How well do first-principles methods describe C10H10Cl10Cu3N2 (P-1)?

Volume
- calculated, r2SCAN+rVV10: 14.39 Å³/atom
- measured: 14.90 Å³/atom (150 K, diffraction)